Computed values

Sr2Ag2AsPO8 (Amm2), +2% uniaxial strain along [010] by DFT (r2SCAN) (remark: without LO-TO splitting) → highest optical phonon frequency at Γ 1011 1/cm
tetragonal Ag₂S₄SiZn (I4̄), +0.8% uniaxial strain parallel to [110] by hybrid DFT (HSE06) (remark: without LO-TO splitting) → highest optical phonon frequency at Γ 504 1/cm
Ta2W3Mn (R-3m) by DFT (r2SCAN) (remark: without LO-TO splitting) → highest optical phonon frequency at Γ 358 1/cm
monoclinic O₄SnZr (C2/c) by DFT (r2SCAN) (remark: without LO-TO splitting) → highest optical phonon frequency at Γ 728 1/cm
orthorhombic Al₃TaW₂ (Cmmm) by optB88-vdW (remark: without LO-TO splitting) → highest optical phonon frequency at Γ 331 1/cm
hexagonal AgSiSr (P6₃/mmc), at the lattice parameters of SrCuSi by hybrid DFT (HSE06) (remark: without LO-TO splitting) → highest optical phonon frequency at Γ 368 1/cm
tetragonal KNbO₃ (P4mm), -4.5% uniaxial strain parallel to [001] by optB88-vdW (remark: without LO-TO splitting) → highest optical phonon frequency at Γ 571 1/cm; vs measured: unstrained KNbO3 (orthorhombic perovskite, Amm2): highest zone-centre phonon 600 cm⁻¹ (ceramic, 300 K, Raman)
Rb2CaCl2I2 (I4/mmm), at 4.5 GPa by DFT (PBEsol) (remark: without LO-TO splitting) → highest optical phonon frequency at Γ 383 1/cm
tetragonal CdSn₄Te₅ (I4), at the lattice parameters of Sn₄GeTe₅ by DFT (r2SCAN) (remark: without LO-TO splitting) → highest optical phonon frequency at Γ 108 1/cm
monoclinic Br₂Rb (C2/m) by DFT (r2SCAN) (remark: without LO-TO splitting) → highest optical phonon frequency at Γ 223 1/cm
trigonal SSeTe₂Zr₂ (P3m1), -1% uniaxial strain parallel to [112̄0] by r2SCAN+D3(BJ) (remark: without LO-TO splitting) → highest optical phonon frequency at Γ 293 1/cm
cubic CaSnSr (F4̄3m) by DFT (PBEsol) (remark: without LO-TO splitting) → highest optical phonon frequency at Γ 147 1/cm
Nb4Mo3Ir (Pmmm) by DFT (r2SCAN) (remark: without LO-TO splitting) → highest optical phonon frequency at Γ 255 1/cm
tetragonal Co₂Ti₃Zn (P4/mmm) by PET-OMat-S (machine-learned potential) (remark: without LO-TO splitting) → highest optical phonon frequency at Γ 282 1/cm
monoclinic GeSi₃WZr₃ (Pm) by DFT (PBEsol) (remark: without LO-TO splitting) → highest optical phonon frequency at Γ 431 1/cm
orthorhombic IrMnPtV (Pmmm) by DFT (PBEsol) (remark: doubtful; without LO-TO splitting) → highest optical phonon frequency at Γ 245 1/cm